DFT results

According to GGA-PBE, RuNiAl4 [I4/mmm] (-1.5% (001) biaxial strain, out-of-plane dimension fixed) has a density of states within about 0.2 eV of the Fermi level of 0.440 states/eV per atom. At the HSE03 level, LiBaLaTeO6 [F-43m] shows a calculated band gap of 4.7 eV. At the GGA-PBEsol level, ordered Hf0.5Zr0.5MoO4 [C222] shows a formation energy of -2.6 eV/atom. At the rigid-ion Morse (force field) level, SnO2 [Fddd] shows a volume of 24 Å³/atom. Experiment gives SnO2 (P42/mnm) a volume of 11.97 Å³/atom (diffraction). According to SevenNet-0 (machine-learned potential), PbSi6C7 [R3m] has a formation energy of 0.1 eV/atom. At the RPBE+D3 level, ordered In0.5Ga0.5As [P-4m2] (same cell size and shape as InGaP2) shows a calculated band gap of 0.5 eV. As measured, In0.5Ga0.5As (alloy) has a band gap of 0.8 eV (polycrystal, 100 K, direct, n = 5e16 to 2.5e18 cm-3, photoconductivity). At the GGA-PBE level, PtNi3 [C2/m] (spins ferromagnetic) shows a magnetic moment of 0.6 μB/atom. When Ni0.75Pt0.25 (alloy) is measured, the saturation moment per atom is 0.44 μB. According to r²SCAN, MgMn9Zn2O16 [C2] has a largest spin moment on one atom of 4.420 μB. According to GGA-PBE, a 2D sheet of ordered SnSe0.5Te0.5 (remark: doubtful: the k-points may have missed a band edge, or a crossing of bands) has an ionization potential of 4.2 eV. At the GFN1-xTB (tight binding) level, AlB3N2P2 [R3m] (under 6 GPa pressure) (remark: doubtful: the gap is so narrow that the bands may be inverted) shows an electron effective mass of 0.32 m_e. According to GGA-PBE, Ti3C2F [P-4m2] has a volume of 12 Å³/atom. At the GGA-PBEsol level, 2H-CuGaO2 shows a density of 6.271 g/cm³, a mean distance to the nearest neighbour of 1.882 Å, a lattice constant a of 2.974 Å, a lattice constant c of 11.43 Å and a mean distance from the Ga site to its 6 nearest neighbours of 1.993 Å. In experiments on CuGaO2 (R-3m), the density is 6.034 g/cm³ (X-ray). At the GGA-PBE level, LaYNb2O8 [C2] (+4.5% shear strain between [100] and [010]) (remark: doubtful) shows a hole mass (harmonic mean over directions) of 1.789 m_e. According to PET-OMAD-S (machine-learned potential), ordered In0.4Ga0.4Al0.2N [I-4m2] has a volume of 13 Å³/atom. At the GGA-PBEsol level, AgNaNiF4 [I4mm] shows a density of 4.835 g/cm³, a mean distance to the nearest neighbour of 2.045 Å, a lattice constant a of 3.923 Å, a lattice constant c of 11.85 Å and a mean distance from the Ag site to its 9 nearest neighbours of 2.676 Å. According to MACE-MPA-0 (machine-learned potential), SrMgCuAs2 [P3m1] has a volume of 23 Å³/atom. According to r²SCAN, SnSi11 [P3m1] has a lattice constant a of 3.890 Å, a lattice constant c of 19.38 Å, a density of 2.797 g/cm³, a mean distance to the nearest neighbour of 2.378 Å, a shortest distance from Si to its first shell of neighbours of 2.346 Å and a longest distance from Si to its first shell of neighbours of 2.592 Å. At the GFN1-xTB (tight binding) level, BAs [P63/mmc] shows a volume of 17 Å³/atom. Experiment gives BAs (F-43m) a volume of 13.63 Å³/atom (diffraction). At the GGA-PBE level, Cu (under 12 GPa pressure) shows a calculated band gap of 0.0 eV. In the lab, Cu (Fm-3m) at ambient pressure shows a band gap of 0 eV (a metal, no gap). At the revPBE level, Mo shows a volume of 16 Å³/atom. Measurements on it find a volume of 15.59 Å³/atom (diffraction). At the LDA level, cubic Rb2SnBr6 shows a calculated band gap of 0.7 eV. According to SevenNet-l3i5 (machine-learned potential), RbLaTiO4 [I4mm] has a formation energy of -2.9 eV/atom. According to GGA-PBEsol, ordered Zr0.5Ti0.5Si [Pmn21] (-3% strain applied along the [010] axis) (remark: doubtful: the average over energy may be far from the value at the Fermi level itself, and can even change the other way) has a density of states within about 0.2 eV of the Fermi level of 0.285 states/eV per atom. According to GFN1-xTB (tight binding), ordered Ga0.5In0.5N [R-3m] (-3.6% (0001) biaxial strain, out-of-plane dimension fixed) has an energy relative to the unstrained cell of 32.45 meV/atom and a mean in-plane stress, positive in tension of -12.46 GPa. At the GGA-PBEsol level, ordered SrHf0.5Zr0.5O3 [P4/m] (remark: without LO-TO splitting) shows a highest zone-center phonon of 780 cm-1. At the r²SCAN level, TaV2WO8 [Cmm2] (same cell size and shape as TaNb2WO8) shows a magnetic moment of 0.4 μB/atom. According to HSEsol, SbGaN2 [R3m] has a calculated band gap of 0.5 eV. At the PBE+D3 level, InGa3Al2N6 [P3m1] (+2.25% biaxial strain in the (0001) plane) shows a calculated band gap of 1.1 eV. According to rev-vdW-DF2, ordered SnSe0.5Te1.5 [Imm2] has a density of 6.051 g/cm³, a mean distance to the nearest neighbour of 2.865 Å, a lattice constant a of 4.103 Å, a lattice constant b of 23.73 Å, a lattice constant c of 7.885 Å and a mean distance from the Sn site to its 6 nearest neighbours of 3.109 Å. At the LAK level, ordered Sc0.5Al0.5N [Cm] (+1.5% strain applied along the [001] axis) shows an electron effective mass of 1.25 m_e. At the revPBE level, ordered Ga0.25Al0.75 [C2/m] shows a volume of 17 Å³/atom. According to GGA-PBE, InCuSn2 [Pmma] has a density of states within about 0.2 eV of the Fermi level of 0.406 states/eV per atom.